First-principles data

- Li₂CuO₂ (Immm), (010)-oriented surface, 7.4 Å thick: r2SCAN maximum local spin moment 0.609 Bohr magnetons
- VSnS₂Se₂ (Pm): PBE+D3(BJ) electronic DOS in a window of about ±0.2 eV centered on the Fermi energy 0.468 states/eV per atom, spin polarization around the Fermi energy 48.86 %, maximum local spin moment 0.838 Bohr magnetons
- B2 CoFe: PBE cell parameter a 2.846 Å [experiment: a = 2.86 Å (wairauite)]
- CaCoAuAl₉ (P-6m2), neutral native cobalt interstitial, cell size N_atoms = 24: PBE electronic DOS in a window of about ±0.4 eV centered on the Fermi energy 0.326 states/eV per atom
- zincblende InP (F-43m), (110)-oriented surface, 12.5 Å thick: HSEsol electron affinity 3.9 eV [experiment: electron affinity = 4.38 eV (single crystal, (110) face, photoelectric threshold minus gap)]
- TiO₂ (P3₂21), (10-11)-oriented surface, 7.8 Å thick: PBEsol electron affinity 4.5 eV [experiment: TiO2 (phase not stated): electron affinity = 4.2 eV (approximate, solar cell photoanode)]
- GaAlAs2 (Cm): PBEsol formation energy from the elements -0.4 eV/atom
- SnSi5 (Imm2), (010) surface, 17.8 Å film, hydrogen-capped: r2SCAN calculated Eg (direct) 0.723 eV
- ordered Cd₀.₅Hg₀.₅Se (P3m1): AM05 (remark: doubtful: it includes the strain energy of another functional's geometry) formation energy from the elements -0.4 eV/atom
- CaRh2 (Fd-3m), neutral O interstitial, 24-atom cell: PBE electronic DOS in a window of about ±0.4 eV centered on the Fermi energy 0.874 states/eV per atom
- Ta2AsP (P-6m2), (11-20) surface, 5.0 Å film: PBEsol electronic DOS in a window of about ±0.2 eV centered on the Fermi energy 0.562 states/eV per atom
- quartz (SiO₂) (P3₂21), (0001)-oriented surface, 5.5 Å thick: HSE06@PBE ionization potential 9.6 eV [experiment: SiO2 (amorphous): ionisation energy = 9.4 eV]
- Ta₂V₃Mn (R-3m), iron on the vanadium site, 1 out of 12: PET-OMat-S (machine-learned potential) energy of substitution -0.1 eV
- Zn₃S₂Se (R3m), (11-20)-oriented surface, 5.8 Å thick: PBEsol ionization potential 6.0 eV
- In3GaSe4 (P3m1), P substituting for Se (site 1 of 4), 1 in 16: PBE+D3(BJ) (remark: doubtful) net spin magnetic moment per cell 0.203 Bohr magnetons, maximum local spin moment 0.021 Bohr magnetons
- Ga₃Al₃Sb₂P₄ (Cm): PBE (remark: doubtful: it includes the strain energy of another functional's geometry) formation energy from the elements -0.4 eV/atom
- Ti2PtNiSi2 (Pmc21): PET-OMat-S+D3(BJ) (machine-learned potential) atomic volume 14 Å³/atom
- MgPbO₂ (P4mm), isolated sheet, thickness of 4 layers: MACE-MPA-0+D3(BJ) (machine-learned potential) cleavage energy 0.4 J/m2
- rocksalt RbH: PET-OMAD-S (machine-learned potential) atomic volume 26 Å³/atom [experiment: volume = 27.50 Å³/atom (diffraction)]
- LaTe, (001)-oriented film, approximately 10 Å thick: WC calculated band gap 0.0 eV
- LiSrSb (Pnma), Se substituting for Sb, 1 in 8: PET-OMat-S (machine-learned potential) energy of substitution -0.7 eV
- GeSi₃C₃Sn (P3m1), neutral missing silicon atom (next to 4 C), cell size N_atoms = 32: r2SCAN electronic DOS in a window of about ±0.4 eV centered on the Fermi energy 0.161 states/eV per atom
- CaCd2Sb2 (P-3m1): MACE-MPA-0 (machine-learned potential) atomic volume 30 Å³/atom [experiment: volume = 28.44 Å³/atom (diffraction)]
- Ta2O5 (Pmmn), (010) surface, 19.7 Å film: PBE0@PBE calculated Eg (direct) 4.554 eV [experiment: bulk Ta2O5 (Amm2): band gap = 4.0 eV (powder, diffuse reflectance)]